orthorhombic PtSi (space group Pnma), (100) surface, 8.4 Å film | PBE | WF 4.90 eV; vs experiment: PtSi (Pnma): work function 5.4 eV (approximate mid-value of reported values)
B20 FeSi(001) slab, 4.5 Å thick film | HSEsol (remark: doubtful) | calculated band gap Eg 0.78 eV; vs experiment: bulk FeSi (ε, B20, P213): band gap 0.06 eV
Si5C (space group P3m1), B substituting for C, 1 in 4 | PET-OMAD-S (machine-learned potential) | substitution energy -0.93 eV
ReO3-type WO₃, neutral H in an interstitial position, supercell size: 32 atoms | vdW-DF-C09 | net spin magnetisation per cell 0.961 μ_B | largest local spin magnetic moment μ_spin 0.819 μ_B
TaNbRu2 (space group P2/m), (100) surface, 13.5 Å film | PBEsol | surface energy 2.48 J m⁻²
Li₂NiW₂O₈ (space group P-1, no. 2), neutral W monovacancy, supercell size: 26 atoms | PBE | calculated max. energy gap near EF 0.354 eV | calculated electronic gap between occupied and empty levels 0.099 eV
SnPtSe₂S₂, freestanding sheet | PBEsol | electron affinity (EA) 4.74 eV
ordered W₀.₅Mo₀.₅S₂ (space group R3m, no. 160), In incorporated on the Mo sublattice, substituted fraction x = 1/4 | PBE+D3(BJ) | calculated max. energy gap near EF 0.567 eV | calculated electronic gap between occupied and empty levels 0.000 eV; vs experiment: W0.5Mo0.5S2 (R3m): optical gap 1.87 eV (nanostructure, 1 layer, 295 K, reflectance contrast)